{"formula": "ScRuCuSn", "sg": "F-43m", "xc": "GGA-PBEsol", "volume [Å³/atom]": 16.0}
{"formula": "ordered Ba1.5Ca0.5GeO4", "sg": "P-3m1", "xc": "GGA-PBEsol", "volume [Å³/atom]": 16.0}
{"formula": "Mg4ZrAg5", "sg": "P4/mmm", "case": "+1% (110) biaxial strain", "xc": "GGA-PBEsol", "volume [Å³/atom]": 18.2}
{"formula": "SrPtGe3", "sg": "I4mm", "case": "-4.5% biaxial strain in the (001) plane", "xc": "PET-OMat-S (machine-learned potential)", "volume [Å³/atom]": 20.2}
{"formula": "SrLa2Cu3Ag3", "sg": "P-62m", "xc": "r²SCAN", "volume [Å³/atom]": 23.3}
{"formula": "Cd3MgSSe3", "sg": "P3m1", "xc": "r²SCAN", "volume [Å³/atom]": 27.3}
{"formula": "Lu4ScIn5", "sg": "P4/mmm", "xc": "GGA-PBEsol", "volume [Å³/atom]": 23.4}
{"formula": "MnLi3Zn4", "sg": "P4/mmm", "xc": "GGA-PBEsol", "volume [Å³/atom]": 13.9}
{"formula": "In3GaNSb3", "sg": "Pm", "xc": "r²SCAN", "volume [Å³/atom]": 27.6}
{"formula": "Pt3Ag5", "sg": "Cmmm", "xc": "r2SCAN-L", "volume [Å³/atom]": 16.8}
{"formula": "Mg4Sn3S7", "sg": "Imm2", "case": "P = 1.5 GPa", "xc": "PET-OMat-S+D3(BJ) (machine-learned potential)", "volume [Å³/atom]": 19.9}
{"formula": "calcite-type InBO3", "sg": "R-3c", "case": "uniaxially strained by -2% along [1-100]", "expt.": "unstrained InBO3 (R-3c): volume = 10.36 Å³/atom (296 K, diffraction)", "xc": "GGA-PBEsol", "volume [Å³/atom]": 10.4}
{"formula": "C18H10O2", "sg": "P2_1/c", "xc": "HSE06+D3(BJ)", "volume [Å³/atom]": 10.0}
{"formula": "Fe2Co5Ni2Si", "sg": "P4/mmm", "xc": "GGA-PBEsol", "volume [Å³/atom]": 10.1}
{"formula": "ScPb2TaO6", "sg": "P4/mbm", "xc": "r²SCAN", "volume [Å³/atom]": 13.4}
{"formula": "MoZrTi2O8", "sg": "P422", "xc": "GGA-PBEsol", "volume [Å³/atom]": 10.0}